{"formula": "alpha-germanium(II) telluride", "xc": "DFT-PBEsol", "average volume per atom [Å3/atom]": 26, "observed": "GeTe (Fm-3m): volume = 27.16 Å³/atom (diffraction)"}
{"formula": "tetragonal BaP₂Pd₂", "sg": "P4/mmm, no. 123", "xc": "DFT-PBEsol", "average volume per atom [Å3/atom]": 20}
{"formula": "monoclinic GeSiSn₂", "sg": "P2₁/m, no. 11", "xc": "MACE-MPA-0 (machine-learned potential)", "average volume per atom [Å3/atom]": 28}
{"formula": "tetragonal Al₄AsBi₂Sb", "sg": "P4̄2m, no. 111", "xc": "DFT-PBEsol", "average volume per atom [Å3/atom]": 29}
{"formula": "tetragonal O₄SiSn", "sg": "I4₁md, no. 109", "case": "biaxial ε_∥ = +1.2%, (001) plane", "xc": "MACE-MPA-0 (machine-learned potential)", "average volume per atom [Å3/atom]": 10}
{"formula": "Zn4ZrP2As2", "sg": "P4/mmm", "xc": "r2SCAN+SOC", "average volume per atom [Å3/atom]": 20}
{"formula": "orthorhombic GeSi₁₁", "sg": "Pmm2, no. 25", "xc": "optB88-vdW", "average volume per atom [Å3/atom]": 21}
{"formula": "monoclinic Al₂As₃GaIn₃P₃", "sg": "Cm, no. 8", "xc": "DFT-PBE", "average volume per atom [Å3/atom]": 25}